{"compound": "ordered W0.5Mo0.5S2", "space_group": "R3m", "system": "uniaxial [1-100] strain of +1.5%", "observed": "W0.5Mo0.5S2 (R3m): band gap 2.2 eV (nanostructure, 1 layer, 295 K, scanning tunnelling spectroscopy)", "method": "GFN1-xTB (tight binding)", "remark": "doubtful: it relaxed to a cell whose proportions differ from the given one's by over 8%", "theoretical VBM–CBM gap [eV]": 0.83}
{"compound": "EuNb3Sn5W3", "space_group": "R-3m", "method": "PBE+U", "heat of formation [eV/atom]": -0.02}
{"compound": "MoO6TaV2", "space_group": "R3", "system": "uniaxial [0001] strain of +1%", "method": "GGA-PBEsol", "density of states N(E) averaged over approximately E_F ± 0.2 eV [states/eV per atom]": 0.393, "spin polarization near E_F [%]": 74.81, "maximum local spin moment [Bohr magnetons]": 1.476}
{"compound": "molybdenum mononitride", "space_group": "P63/mmc", "system": "-1% biaxial strain parallel to (0001)", "observed": "unstrained MoN (P63mc): volume 10.01 Å³/atom (diffraction)", "method": "LDA", "atomic volume [Å³ per atom]": 9.5}